| crystal | symmetry | case | measured | theory | ΔHf [eV atom⁻¹] |
|---|---|---|---|---|---|
| Sc15Zr21B4C36 | P4/mmm, No. 123 | - | - | DFT-r2SCAN | -0.78 |
| Th2CdZnAs2N2 | R-3m, No. 166 | - | - | r2SCAN+rVV10 | -1.28 |
| La4YAu2Bi | P212121 | - | - | r2SCAN+rVV10 | -0.74 |
| Ag16Cd7MoSi8Te8Se24 | Cm | - | - | r2SCAN+rVV10 | -0.30 |
| Cs2TeBr2F4 | P-1, No. 2 | - | - | DFT-r2SCAN | -2.19 |
| Hf4AlPb2N2 | P-6m2, No. 187 | no spin | - | r2SCAN+rVV10 | -0.97 |
| Cs2Se2 | Pbam, No. 55 | - | - | r2SCAN+rVV10 | -1.18 |
| Cu3Si | Pmmn | - | Cu3Si (phase not stated): formation enthalpy -13.6 kJ/mol | DFT-r2SCAN | -0.06 |
| GeSb | R-3m, No. 166 | - | - | DFT-r2SCAN | 0.15 |
| HeY2Si2O7 | C2, No. 5 | - | - | DFT-r2SCAN | -3.16 |
| MnAl7Nb7WO32 | Pm, No. 6 | - | - | DFT-r2SCAN | -2.97 |
| KTa4Re2Sb4 | P4/mmm, No. 123 | - | - | r2SCAN+rVV10 | -0.12 |
| BiReO5 | P-1, No. 2 | - | - | rev-vdW-DF2 | -1.59 |
| BaSr2TiO5 | I4/mcm, No. 140 | no spin | - | DFT-r2SCAN | -3.22 |
| LiBaZnInF6 | F-43m, No. 216 | - | - | DFT-r2SCAN | -3.01 |
| Cd3Te2Br2 | P42/nmc, No. 137 | - | - | r2SCAN+rVV10 | -0.70 |
| MgHgS2 | R-3m, No. 166 | - | - | DFT-r2SCAN | -0.89 |
| Ba2TeO5 | Pnma | - | - | DFT-r2SCAN | -2.31 |
| CoHPO3·H2O | Pc, No. 7 | - | - | r2SCAN+U+rVV10 | -1.45 |
| Cu2ZnSiTe4 | Pmn21, No. 31 | - | - | DFT-HSE06 | -0.31 |
| NaHoP4O12 | P21/c, No. 14 | - | - | DFT-r2SCAN | -2.66 |
| Sc4ZrN5 | Cmmm | - | - | DFT-r2SCAN | -2.17 |
| Ca4NdV3O13 | P-3, No. 147 | - | - | r2SCAN+U | -3.08 |
| ilmenite-type NiMnO3 | - | - | - | r2SCAN+U | -1.66 |
| TlVSiO5 | P3121 | - | - | r2SCAN+rVV10 | -2.41 |
| Cu3Te3I | P-421m, No. 113 | no spin | - | r2SCAN+rVV10 | -0.02 |
| Rb2SnP2 | Ibam, No. 72 | - | - | DFT-r2SCAN | -0.48 |
| Ni2ZnSi | P4/mmm, No. 123 | - | - | DFT-r2SCAN | -0.39 |
| Ta3NbNi2 | Fd-3m, No. 227 | - | - | DFT-r2SCAN | -0.04 |
| SrSi | P212121, No. 19 | - | SrSi (Cmcm): formation enthalpy -103.4 kJ/mol (powder, 298 K, Knudsen effusion mass spectrometry and weight loss) | DFT-r2SCAN | -0.47 |
| HfAl4C4 | R-3m, No. 166 | - | - | DFT-r2SCAN | -0.39 |
| Sr13Nd3Al8Ta8O48 | P1 | - | - | DFT-r2SCAN | -3.32 |